DFT results

Q: What does r2SCAN give for delafossite CuInO2 [R-3m]?
A: The volume per atom is 14 Å³ per atom.
Experimentally, it has a volume of 13.60 Å³/atom (diffraction).

Task: estimate the r2SCAN+rVV10 result for SrCuInS3 [Cmcm].
Answer: volume per atom 20 Å³ per atom

Q: What does r2SCAN+rVV10 give for Ca₂Be(SO₄)F₄ [Amm2, orthorhombic]?
A: The volume per atom is 12 Å³ per atom.

Task: estimate the r2SCAN+rVV10 result for Mg₂BiI [I4̄2d, tetragonal].
Answer: volume per atom 37 Å³ per atom

Task: estimate the r2SCAN result for Ba5Sc2Hf2O11F2 [I4/mmm].
Answer: volume per atom 15 Å³ per atom

Q: What does r2SCAN+rVV10 give for CuCoTe₂ [P3̄m1, trigonal]?
A: The volume per atom is 19 Å³ per atom.

Task: estimate the r2SCAN result for Sc2Pt11Bi4 [Amm2].
Answer: volume per atom 20 Å³ per atom

Task: estimate the r2SCAN result for Y4SiTe4 [I4/m].
Answer: volume per atom 32 Å³ per atom

Q: What does r2SCAN+rVV10 give for WHg7As7P6 [R3]?
A: The volume per atom is 24 Å³ per atom.

Q: What does r2SCAN give for HfSn₃O₈ [Pmmm, orthorhombic]?
A: The volume per atom is 12 Å³ per atom.

Task: estimate the r2SCAN+U result for Tl₂Ba₅Fe₅(SO₄)₁₂ [P1̄, triclinic].
Answer: volume per atom 14 Å³ per atom

Task: estimate the r2SCAN result for GaHf₇Ge₁₅AsO₄₈ [P1, triclinic].
Answer: volume per atom 14 Å³ per atom

Task: estimate the r2SCAN+rVV10 result for OsSbS [Pbca].
Answer: volume per atom 18 Å³ per atom

Q: What does r2SCAN give for TaZnGaAl [Pmmm]?
A: The volume per atom is 15 Å³ per atom.

Task: estimate the r2SCAN result for Mg6Ir2O9 [P-31m].
Answer: volume per atom 10 Å³ per atom

Q: What does r2SCAN+rVV10 give for BaIr₄Al₄ [P4/nmm, tetragonal]?
A: The volume per atom is 17 Å³ per atom.

Task: estimate the r2SCAN result for ThIr [Cmcm, orthorhombic].
Answer: volume per atom 23 Å³ per atom

Q: What does r2SCAN give for CsGdI₄ [Pbcm, orthorhombic]?
A: The volume per atom is 49 Å³ per atom.

Q: What does r2SCAN give for Rb6Al3H4F11 [P-42m]?
A: The volume per atom is 18 Å³ per atom.

Task: estimate the r2SCAN result for C14 Laves phase KAu2 [P63/mmc].
Answer: volume per atom 23 Å³ per atom
In the lab, it shows a volume of 22.34 Å³/atom (diffraction).

Task: estimate the r2SCAN result for Pd₅AlSi [P4/mmm, tetragonal].
Answer: volume per atom 15 Å³ per atom

Q: What does r2SCAN give for Mn2Sc3In2Ti4N8 [P-3m1]?
A: The volume per atom is 12 Å³ per atom.

Q: What does HSE06 give for Bi₂SnTeO₈ [P1̄, triclinic]?
A: The volume per atom is 13 Å³ per atom.

Task: estimate the r2SCAN result for CaCoSi [P4/nmm, tetragonal].
Answer: volume per atom 18 Å³ per atom